| Crystal | Space group | System | Method | Remark | Maximum zone-center phonon frequency (no LO-TO splitting) [cm-1] | observed |
|---|---|---|---|---|---|---|
| AgCd2InSe2S2 | Fmm2, no. 42 | - | r²SCAN | without LO-TO splitting | 298 | - |
| sulphur (S) | P3221, no. 154 | - | HSE06+D3 | without LO-TO splitting | 525 | S (orthorhombic S8, Fddd): highest zone-centre phonon 470 cm⁻¹ (powder, Raman) |
| RbVTe3 | C2221, no. 20 | in the CsVTe3 lattice | r²SCAN | without LO-TO splitting | 298 | - |
| RbTl2NbSe4 | I-42m, no. 121 | under 2 GPa | r²SCAN | without LO-TO splitting | 317 | - |
| β-wolfram | - | - | spline MEAM (force field) | without LO-TO splitting | 244 | - |
| scandium orthoniobate (ScNbO4) | C2/m, no. 12 | - | PET-OMAD-S (machine-learned potential) | without LO-TO splitting | 841 | - |
| NbWRu6Si4 | I4/mmm | at 2 GPa | r²SCAN | without LO-TO splitting | 429 | - |
| Na2AgCl3 | Immm, no. 71 | +2% biaxial strain parallel to (001), zero out-of-plane strain | PET-OMat-S+D3(BJ) (machine-learned potential) | without LO-TO splitting | 178 | - |
| NaAgHgSiTe4 | I-4, no. 82 | - | HISS | without LO-TO splitting | 371 | - |
| BeCd4Se3Te2 | Imm2, no. 44 | under 3 GPa | GGA-PBEsol | without LO-TO splitting | 454 | - |
| Ti3Ru4Ir | R-3m, no. 166 | - | PET-MAD-S 1.6 (machine-learned potential) | without LO-TO splitting | 296 | - |
| CsHgBiF6 | P3, no. 143 | - | SevenNet-l3i5 (machine-learned potential) | without LO-TO splitting | 373 | - |